{"compound": "Ge3SiO8", "space_group": "P2/m", "system": "+2.4% biaxial strain in the (010) plane", "method": "DFT-PBEsol", "lattice constant a [Å]": 4.479, "lattice constant b [Å]": 2.807, "lattice constant c [Å]": 8.981, "density [g/cm³]": 5.500, "mean distance to the nearest neighbour [Å]": 1.853, "shortest distance from O to its first shell of neighbours [Å]": 1.817}
{"compound": "Rh-Pt-Al compound RhPtAl2", "space_group": "P4/mmm", "system": "biaxially strained by -1.5% in the (001) plane", "method": "DFT-PBEsol", "lattice constant a [Å]": 3.043, "lattice constant c [Å]": 5.843, "density [g/cm³]": 10.80, "mean distance to the nearest neighbour [Å]": 2.590, "shortest distance from Pt to its first shell of neighbours [Å]": 2.624, "longest distance from Pt to its first shell of neighbours [Å]": 3.043}
{"compound": "niobium manganese silver carbide (NbMn3Ag2C)", "space_group": "Fd-3m", "method": "DFT-PBE", "lattice constant a [Å]": 11.76}
{"compound": "magnesium zinc oxide (Mg5ZnO6)", "space_group": "Cmmm", "system": "under an applied pressure of 12 GPa", "method": "DFT-PBEsol", "lattice constant a [Å]": 4.133, "lattice constant b [Å]": 12.40, "lattice constant c [Å]": 4.132, "density [g/cm³]": 4.436, "mean distance to the nearest neighbour [Å]": 2.057, "shortest distance from Mg to its first shell of neighbours [Å]": 2.046}
{"compound": "LiLaV2O7", "space_group": "I-4m2", "system": "+3% uniaxial strain along [110]", "method": "DFT-r2SCAN", "lattice constant a [Å]": 3.720, "lattice constant c [Å]": 18.69, "density [g/cm³]": 4.621, "mean distance to the nearest neighbour [Å]": 1.906, "shortest distance from La to its first shell of neighbours [Å]": 2.588, "longest distance from La to its first shell of neighbours [Å]": 2.672}
{"compound": "cadmium indium aluminum oxide (CdInAlO4)", "space_group": "R3m", "system": "under uniaxial strain of +1% in the [11-20] direction", "method": "DFT-PBEsol", "lattice constant a [Å]": 3.319, "lattice constant c [Å]": 26.93, "density [g/cm³]": 6.129, "mean distance to the nearest neighbour [Å]": 1.996, "shortest distance from Al to its first shell of neighbours [Å]": 1.843, "longest distance from Al to its first shell of neighbours [Å]": 1.927}
{"compound": "CsCaBr2I", "space_group": "Pmma", "method": "DFT-PBE", "lattice constant a [Å]": 8.497, "lattice constant b [Å]": 5.745, "lattice constant c [Å]": 8.532, "density [g/cm³]": 3.665, "mean distance to the nearest neighbour [Å]": 3.140}
{"compound": "lanthanum yttrium hafnium oxide (LaYHf2O7)", "space_group": "Imma", "system": "biaxially strained by +0.5% in the (100) plane", "method": "DFT-PBEsol", "lattice constant a [Å]": 7.420, "lattice constant b [Å]": 7.487, "lattice constant c [Å]": 10.61, "density [g/cm³]": 7.854, "mean distance to the nearest neighbour [Å]": 2.121, "shortest distance from O to its first shell of neighbours [Å]": 2.057}
{"compound": "LiNO3", "space_group": "R-3c", "lab value": "a = 4.692, c = 15.206 Å (calcite type (NaNO3 structure), hexagonal cell, 293 K), density = 2.36 g/cm³", "method": "DFT-PBEsol", "lattice constant a [Å]": 4.688, "lattice constant c [Å]": 14.89, "density [g/cm³]": 2.424, "mean distance to the nearest neighbour [Å]": 1.435, "shortest distance from O to its first shell of neighbours [Å]": 1.260, "longest distance from O to its first shell of neighbours [Å]": 1.260}
{"compound": "InAlO3", "space_group": "R32", "system": "-2.25% biaxial strain in the (11-20) plane", "method": "DFT-PBE", "lattice constant a [Å]": 5.177, "lattice constant c [Å]": 13.45, "density [g/cm³]": 5.937, "mean distance to the nearest neighbour [Å]": 1.960, "shortest distance from Al to its first shell of neighbours [Å]": 1.895, "longest distance from Al to its first shell of neighbours [Å]": 1.988}
{"compound": "tetragonal IrV", "system": "biaxially strained by +0.75% in the (001) plane", "lab value": "unstrained IrV (P4/mmm): a = 2.748, c = 3.651 Å (diffraction)", "method": "DFT-PBEsol", "lattice constant a [Å]": 2.741, "lattice constant c [Å]": 3.619, "density [g/cm³]": 14.85, "mean distance to the nearest neighbour [Å]": 2.652, "shortest distance from V to its first shell of neighbours [Å]": 2.652, "longest distance from V to its first shell of neighbours [Å]": 2.741}
{"compound": "3R-GaSe", "system": "biaxially strained by +0.8% in the (0001) plane", "lab value": "unstrained GaSe (phase not stated): density = 5.03 g/cm³ (298 K); unstrained GaSe (rhombohedral, R3m): a = 3.746, c = 23.91 Å (298 K, hexagonal axes)", "method": "PBE+D3(BJ)", "lattice constant a [Å]": 3.810, "lattice constant c [Å]": 23.67, "density [g/cm³]": 4.979, "mean distance to the nearest neighbour [Å]": 2.471, "shortest distance from Se to its first shell of neighbours [Å]": 2.490, "longest distance from Se to its first shell of neighbours [Å]": 2.491}